Calculated properties

Experiment gives Ta2C (P-3m1) a formation enthalpy of -0.6823 eV/atom (298 K). vdW-DF2 gives alpha-Ta2C (P-3m1) a formation energy of -0.5 eV/atom.

In experiments on AgAsSe2 (R-3m), a = 3.915, c = 20.376 Å (diffraction). DFT (PBE) gives AgAsSe2 (R-3m, rhombohedral) a cell parameter a of 3.923 Å and a unit-cell edge length c of 19.669 Å.

BLYP predicts that titanium tin carbide MAX phase has an elastic stiffness constant C33 of 223 GPa, an elastic stiffness constant C44 of 72.5 GPa and an elastic stiffness constant C66 of 75.6 GPa.

DFT (PBE) gives Bi2Fe4O9 (Pbam) (remark: in its own antiferromagnetic order) a total magnetic moment per atom of 0.0 μ_B/atom.

When MgWO4 (P2/c) is measured, the formation enthalpy is -1515.1 kJ/mol (298 K). r²SCAN+D4 predicts that wolframite-type MgWO4 (P2/c) has a formation energy of -2.7 eV/atom.

Experimentally, Cs3Cu2I5 (Pnma) has an optical gap of 4.25 eV (as the lowest-energy peak, at 10 K, by photoluminescence excitation spectroscopy, on a single crystal). HSE06 with spin-orbit coupling gives Cs3Cu2I5 (Pnma) (on the r2SCAN+rVV10 structure) a computed Eg of 3.7 eV.

Experimentally, WOF4 (C2/m) has a volume of 14.86 Å³/atom (diffraction). PBE+U gives WOF4 (P-1) (remark: it relaxed far from the starting structure) a V/N of 20 Å³ per atom.

Measurements on Li2ZrO3 (C2/c) find a formation enthalpy of -1762 kJ/mol (298 K, Kubaschewski's thermochemical tables). DFT (PBEsol) gives monoclinic lithium zirconium oxide (C2/c, monoclinic) a formation energy of -2.8 eV/atom.